## GaAl₅Sb₆ [Pm, monoclinic]
PET-OMAD-S (machine-learned potential) results
average volume per atom: 29.0 Å3/atom

## Nb2O5 [I4/mmm]
DFT-PBE results
average volume per atom: 19.2 Å3/atom
experiment: Nb2O5 (C2/c): volume 11.91 Å³/atom (diffraction)

## PbSnSb₂ [R3m, rhombohedral], under an applied pressure of 2 GPa
PET-MAD-S 1.6+D3(BJ) (machine-learned potential) results
average volume per atom: 37.4 Å3/atom

## MnNbP₂ [P3̄m1, trigonal]
DFT-PBE results
average volume per atom: 14.5 Å3/atom

## GeC [I-4m2]
DFT-r2SCAN results
average volume per atom: 12.4 Å3/atom

## trigonal Te [P3121]
RPBE+D3 results
average volume per atom: 33.9 Å3/atom
experiment: volume 33.77 Å³/atom (diffraction)

## ordered In₁.₂₅Al₀.₇₅NP [P3m1, trigonal], +1% (0001) biaxial strain
DFT-PBE results
average volume per atom: 19.1 Å3/atom

## MnRuAs [P6̄2m, hexagonal]
MACE-MPA-0 (machine-learned potential) results
average volume per atom: 15.0 Å3/atom
experiment: volume 14.76 Å³/atom (diffraction)

## Cd₃SSe₂ [Imm2, orthorhombic]
DFT (LDA) results
average volume per atom: 26.4 Å3/atom

## zinc-blende ZnS [F-43m], -1% biaxial strain in the (111) plane
DFT (LDA) results
average volume per atom: 18.5 Å3/atom
experiment: unstrained ZnS (F-43m): volume 19.09 Å³/atom (diffraction)

## Ru₂Co₂NiSi₁₀ [R3m, rhombohedral], +2% (0001) biaxial strain
DFT-PBEsol results
average volume per atom: 13.8 Å3/atom

## cubic gallium mononitride, under an applied pressure of 3 GPa
PET-OMat-S (machine-learned potential) results
average volume per atom: 11.6 Å3/atom
experiment: GaN (P63mc) at ambient pressure: volume 11.52 Å³/atom (diffraction)